Calculated properties

1. Hf2CN (C2/m, No. 12), ordered P-3m1 structure: PBE lattice constant a 16.63 Å, lattice constant b 3.201 Å, lattice constant c 5.517 Å, density 12.99 g/cm³, mean distance to the nearest neighbour 2.297 Å
2. V3Co2NiSi3 (P3m1), +1.6% uniaxial strain along [1-100]: PBE lattice constant a 3.868 Å, lattice constant c 9.599 Å, density 5.579 g/cm³, mean distance to the nearest neighbour 2.337 Å, shortest distance from Ni to its first shell of neighbours 2.339 Å, longest distance from Ni to its first shell of neighbours 2.570 Å
3. Ti7Co6B8 (P6/m, No. 175): PBE lattice constant a 8.808 Å, lattice constant c 3.142 Å
4. TiMo3CN3 (P3m1, No. 156), (0001) biaxial strain, ε = +0.8%: r2SCAN lattice constant a 2.899 Å, lattice constant c 11.17 Å, density 7.960 g/cm³, mean distance to the nearest neighbour 2.162 Å, shortest distance from Mo to its first shell of neighbours 2.144 Å, longest distance from Mo to its first shell of neighbours 2.253 Å
5. KTiOSe (Pmm2, No. 25), (100) biaxial strain, ε = +1.5%: PBEsol lattice constant a 3.463 Å, lattice constant b 4.311 Å, lattice constant c 6.327 Å, density 3.199 g/cm³, mean distance to the nearest neighbour 2.249 Å, shortest distance from O to its first shell of neighbours 1.914 Å
6. AuSbPBr (P3m1, No. 156), at p = 2 GPa: PBE lattice constant a 3.753 Å, lattice constant c 22.26 Å, density 7.882 g/cm³, mean distance to the nearest neighbour 2.735 Å, mean distance from the P site to its 6 nearest neighbours 2.638 Å
7. monoclinic indium germanate, at p = 10 GPa: PBE lattice constant a 6.663 Å, lattice constant b 8.621 Å, lattice constant c 4.902 Å, density 5.853 g/cm³, mean distance to the nearest neighbour 1.811 Å, shortest distance from In to its first shell of neighbours 2.103 Å; vs experiment: In2Ge2O7 (C2/m): a = 6.647, b = 8.773, c = 4.918 Å (300 K, X-ray diffraction, on the paper's own axes)
8. LiAgF4 (P21/c, No. 14), +1.5% uniaxial deformation along [100]: PBEsol lattice constant a 5.453 Å, lattice constant b 7.331 Å, lattice constant c 8.983 Å, density 3.927 g/cm³, mean distance to the nearest neighbour 1.913 Å, shortest distance from Ag to its first shell of neighbours 1.910 Å
9. WMoP2Br2 (P-6m2, No. 187), at p = 1 GPa: PBE+D3(BJ) lattice constant a 3.183 Å, lattice constant c 12.11 Å, density 7.837 g/cm³, mean distance to the nearest neighbour 2.534 Å, shortest distance from Br to its first shell of neighbours 2.625 Å, longest distance from Br to its first shell of neighbours 2.625 Å
10. HfSnS4 (P-4m2, No. 115), at p = 6 GPa: PBEsol lattice constant a 4.255 Å, lattice constant c 6.464 Å, density 6.037 g/cm³, mean distance to the nearest neighbour 2.467 Å, shortest distance from Hf to its first shell of neighbours 2.433 Å, longest distance from Hf to its first shell of neighbours 2.433 Å
11. Sn3HfF10 (Pmmm, No. 47), at p = 3 GPa: PBE lattice constant a 3.738 Å, lattice constant b 6.749 Å, lattice constant c 7.499 Å, density 6.360 g/cm³, mean distance to the nearest neighbour 2.312 Å, shortest distance from Hf to its first shell of neighbours 2.063 Å
12. CoNiSi4 (C2/m, No. 12), -2.4% uniaxial deformation along [100]: PBEsol lattice constant a 12.21 Å, lattice constant b 3.781 Å, lattice constant c 6.591 Å, density 5.088 g/cm³, mean distance to the nearest neighbour 2.279 Å, shortest distance from Ni to its first shell of neighbours 2.284 Å
13. 3R-gallium selenide, (0001) biaxial strain, ε = +1.2%: r2SCAN+D3(BJ) lattice constant a 3.799 Å, lattice constant c 23.89 Å, density 4.961 g/cm³, mean distance to the nearest neighbour 2.450 Å, shortest distance from Ga to its first shell of neighbours 2.431 Å, longest distance from Ga to its first shell of neighbours 2.470 Å; vs experiment: unstrained GaSe (hexagonal, P63/mmc): density 5.03 g/cm³; unstrained GaSe (γ (3R), R3m): a = 3.755, c = 23.91 Å
14. KBe2BO3F2 (R32, No. 155), relaxed from the R32 structure: PBEsol lattice constant a 4.424 Å, lattice constant c 18.73 Å, density 2.416 g/cm³, mean distance to the nearest neighbour 1.593 Å, shortest distance from Be to another atom 1.526 Å; vs experiment: a = 4.427, c = 18.744 Å, density 2.4 g/cm³ (single crystal)
15. tantalum phosphide (TaP) (I41md, No. 109): PBEsol lattice constant a 3.311 Å, lattice constant c 11.29 Å, density 11.38 g/cm³, mean distance to the nearest neighbour 2.511 Å; vs experiment: a = 3.318, c = 11.339 Å (295 K, powder X-ray diffraction), density 11.1 g/cm³ (given as specific gravity)
16. V2CN (P4/mmm): PBE lattice constant a 2.925 Å, lattice constant c 4.140 Å, density 5.996 g/cm³, mean distance to the nearest neighbour 2.068 Å
17. Co9HgTlPb (I4mm, No. 107): PBE lattice constant a 3.786 Å, lattice constant c 22.87 Å
18. Sc9Ni5Ge8 (Immm, No. 71): PBE lattice constant a 3.942 Å, lattice constant b 9.067 Å, lattice constant c 21.10 Å
19. WMo3Se3S3Te2 (Pm, No. 6): PBE+D3(BJ) lattice constant a 5.650 Å, lattice constant b 3.283 Å, lattice constant c 12.91 Å, density 7.350 g/cm³, mean distance to the nearest neighbour 2.484 Å, β of the conventional cell 90.54 °
20. CaCuFeF7 (C2/c): PBE+U lattice constant a 10.14 Å, lattice constant b 8.328 Å, lattice constant c 7.245 Å, β of the conventional cell 115.3 °
21. sodium oxide (Na2O) (Fm-3m, No. 225), +2.4% uniaxial deformation along [111]: PBE lattice constant a 5.615 Å, density 2.327 g/cm³, mean distance to the nearest neighbour 2.416 Å, shortest distance from Na to its first shell of neighbours 2.416 Å, longest distance from Na to its first shell of neighbours 2.478 Å, mean transverse strain -0.639 %; vs experiment: unstrained Na2O (Fm-3m): a = 5.55 Å (295 K), density 2.395 g/cm³
22. Ni3AuCu2Sn2 (Pm, No. 6), (001) biaxial strain, ε = +1.2%: PBEsol lattice constant a 5.419 Å, lattice constant b 4.366 Å, lattice constant c 5.356 Å, density 10.94 g/cm³, mean distance to the nearest neighbour 2.585 Å, shortest distance from Cu to its first shell of neighbours 2.512 Å
23. beta-quartz silica: PBEsol lattice constant a 5.086 Å, lattice constant c 5.566 Å, density 2.400 g/cm³, mean distance to the nearest neighbour 1.617 Å, shortest distance from Si to another atom 1.617 Å; vs experiment: a = 5.01, c = 5.47 Å (high quartz (hexagonal), high-temperature form), density 2.53 g/cm³ (β-quartz, high-temperature form)
24. YbGePCl (R3m): rev-vdW-DF2 lattice constant a 3.809 Å, lattice constant c 22.79 Å, density 5.431 g/cm³, mean distance to the nearest neighbour 2.608 Å, shortest distance from Yb to its first shell of neighbours 2.684 Å, longest distance from Yb to its first shell of neighbours 2.849 Å